Calculated properties

| crystal | symmetry | system | theory | remark | result | measured |
|---|---|---|---|---|---|---|
| hexagonal La₂O₂S | P3̄m1, No. 164 | - | GGA-PBEsol | - | formation energy per atom -3.23 eV per atom | formation enthalpy -1724 kJ/mol (powder, average of compiled experimental values) |
| palladium platinum sulfide (PdPt₃S₄) | Fmmm, No. 69 | - | MACE-MPA-0 (machine-learned potential) | - | G_H 26.77 GPa; modulus of elasticity (Hill average) 74.40 GPa; highest phonon frequency at q = 0 for the cell used in the calculation 391.8 cm^-1; energy of mixing ΔE_mix (reference states: PtS and PdS, both in space group P42/mmc) -11.09 meV/atom; ν_H 0.390; polycrystalline longitudinal sound velocity 4.084 km/s | - |
| ordered Hf₀.₅Ti₀.₅Te₂ | P3̄m1, No. 164 | neutral H interstitial defect, 24-atom cell | r²SCAN+rVV10 | - | density of states within about 0.4 eV of the Fermi energy 0.340 states/eV per atom | - |
| (101̄0) As2 Ga3 P1 surface | P6₃mc, No. 186 | 10.2 Å film | GGA-PBEsol | - | E_surf 0.63 J m⁻² | - |
| zirconium titanium carbide (Zr₂TiC₃) | Immm, No. 71 | (001) slab, 19.5 Å film | GGA-PBE | - | work function Φ 3.13 eV | - |
| sodium iodide (NaI) | - | (110)-oriented slab, about 11 Å thick, with Ag for the outermost Na | HSE06@PBE | - | calculated minimum direct band gap 2.818 eV | - |
| B2 PdCu | Pm-3m | (110) surface, 12.8 Å film | WC | doubtful: it includes the strain energy of another functional's geometry | E_surf 1.72 J m⁻² | - |
| gallium aluminum arsenide (GaAl₂As₃) | Imm2, No. 44 | (100) slab, 4.0 Å film | PW91 | doubtful: it includes the strain energy of another functional's geometry | E_surf 0.58 J m⁻² | - |